Calculated properties

At the HSE06 level, orthorhombic perovskite Cl₃CsPb shows a theoretical band-gap energy of 3.13 eV. At the HSE06 level, IrO₄Ta [P4̄2₁m, #113] shows a theoretical band-gap energy of 2.70 eV. At the HSE06 level, GaInN₂ [Pna2₁, #33] shows a theoretical band-gap energy of 1.76 eV. In the lab, In0.5Ga0.5N (alloy, wurtzite, P63mc) shows a band gap of 1.75 eV (film, 295 K, optical absorption). According to HSE06, Al₂CdCsGa₃Se₉Te₃Zn₃ [P1, #1] has a theoretical band-gap energy of 2.58 eV. At the r2SCAN level, Ba6MgNi2W3O18 [I4/mmm] shows a theoretical band-gap energy of 3.06 eV. At the HSE06 level, GeO₈Th₃ [I4̄2m, #121] shows a theoretical band-gap energy of 5.74 eV. According to HSE06, IrLi₂O₃ [P1̄, #2] has a theoretical band-gap energy of 1.59 eV. When IrLi2O3 (C2/m) is measured, the band gap is 0.34 eV (optical conductivity onset). At the r2SCAN level, Ba7I2F12 [P-3m1] shows a theoretical band-gap energy of 3.50 eV. According to HSE06, ZrCuGa [F-43m] has a theoretical band-gap energy of 0.00 eV. At the HSE06+D3 level, BiCuI₂O [P4/nmm, #129] shows a theoretical band-gap energy of 1.06 eV. At the HSE06 level, GeIn₄Mg₂Na₈S₁₁Se₄SnTe [P1, #1] shows a theoretical band-gap energy of 0.73 eV. According to HSE06, RuSi [Cmcm, #63] has a theoretical band-gap energy of 0.00 eV. Experiment gives RuSi (P213) a band gap of 0.26 eV (electrical transport). According to G0W0 with spin-orbit coupling, Cl₆Mg₃S₄Se₄W₄ [P3, #143] has a theoretical band-gap energy of 2.22 eV. According to r2SCAN, Dy₈O₂₇Si₈ [P2/m, #10] (remark: 4f levels left out) has a theoretical band-gap energy of 4.49 eV. At the HSE06 level, SrCu3O4 [Cmmm] shows a theoretical band-gap energy of 2.83 eV. According to HSE06, columbite-type O₂Sn has a theoretical band-gap energy of 3.22 eV. In the lab, O2Sn (Pbcn) shows a band gap of 3.74 eV (film, optical transmission). According to r2SCAN, CoCuPt₃ [R3m, #160] has a theoretical band-gap energy of 0.00 eV. At the HSE06 level, CaMgSbCl [R-3m] shows a theoretical band-gap energy of 2.10 eV. At the r2SCAN level, ZrTiNi2 [Amm2] shows a theoretical band-gap energy of 0.00 eV. At the HSE06 level, BiO₇ReZn [P3̄, #147] shows a theoretical band-gap energy of 2.52 eV. According to HSE06, Ru₃Si [P4/mmm, #123] has a theoretical band-gap energy of 0.00 eV. According to r2SCAN0, Ba₃₅MnO₃₆ [P3m1, #156] has a theoretical band-gap energy of 4.68 eV. At the HSE06 level, KLaNiO₆W [P2₁/m, #11] shows a theoretical band-gap energy of 4.53 eV. At the HSE06 level, AlNbO₃ [P6̄2m, #189] shows a theoretical band-gap energy of 1.97 eV. At the r2SCAN+rVV10 level, Br₅S₃Sb₃Sr [P1, #1] shows a theoretical band-gap energy of 2.00 eV. At the HSE06 level, Ge₃Nb₈SiTe₁₆ [P1̄, #2] shows a theoretical band-gap energy of 0.23 eV. At the HSE06 level, Ag₄Ca₅F₂₄Mg₅ [P2₁/c, #14] shows a theoretical band-gap energy of 4.39 eV. According to r2SCAN, HfGe2N4 [P4122] has a theoretical band-gap energy of 0.88 eV. According to HSE06, Cl₃Cu₂NaSi₂Sr₄ [R3̄m, #166] has a theoretical band-gap energy of 0.00 eV. At the HSE06 level, LiNiN [Pmc21] shows a theoretical band-gap energy of 2.20 eV. According to r2SCAN, LiO₂Zr₂ [R3̄m, #166] has a theoretical band-gap energy of 0.00 eV. At the r2SCAN+rVV10 level, Ca₇Cd₄Sb₄Te₅ [R3̄m, #166] shows a theoretical band-gap energy of 0.85 eV.